r2SCAN run on Mg3TeSe2 (Immm) finished: calculated minimum vertical band gap = 1.403 eV
HSE06+D3 run on CO2 (R-3c), 4 GPa finished: calculated minimum vertical band gap = 8.821 eV
HSE06 run on Mg3BeS4 (I-42m), at the lattice parameters of BeCd3S4 finished: calculated minimum vertical band gap = 4.282 eV, direction-averaged hole mass mh (harmonic mean) = 0.643 m0
TM run on HfSe3 (P21/m), -1% strain applied along the [100] axis finished: calculated minimum vertical band gap = 0.681 eV
DD-PBE0 run on PdSrCl6 (R-3) finished: calculated minimum vertical band gap = 3.160 eV
revTPSS run on MgO (R3m) finished: calculated minimum vertical band gap = 3.459 eV; vs lab value: MgO (Fm-3m): band gap 7.8 eV (direct)
r2SCAN run on CdCs2Se2 (Ibam) finished: calculated minimum vertical band gap = 2.498 eV
SCAN0 run on C8H12N4 (P-1) finished: calculated minimum vertical band gap = 5.975 eV
HSE06 run on ZnLiKTe2 (I-4m2) finished: calculated minimum vertical band gap = 2.534 eV
N12 run on rock-salt BeO finished: calculated minimum vertical band gap = 9.112 eV; vs lab value: BeO (wurtzite, P63mc): band gap 10.6 eV
DD-RSH-CAM run on Ca2SnO4 (I4/mmm), at 16 GPa finished: calculated minimum vertical band gap = 7.358 eV; vs lab value: Ca2SnO4 (Pbam) at ambient pressure: band gap 5.05 eV
HSE06 run on ordered In0.6Al0.2Ga0.2P0.2As0.8 (C2) finished: calculated minimum vertical band gap = 1.115 eV
HSE06+D3 run on C10H10Ru (Pnma) finished: calculated minimum vertical band gap = 5.180 eV
PBE0 run on HgCu2SiSSe3 (Cm) finished: calculated minimum vertical band gap = 1.734 eV
HSEsol run on YCa3NP2 (Immm), at the lattice parameters of Ca3LaNP2 finished: calculated minimum vertical band gap = 1.706 eV
PBEsol run on rhombohedral NbKO3, (10-10) plane strained biaxially by +2%, remaining dimensions unchanged finished: calculated minimum vertical band gap = 3.262 eV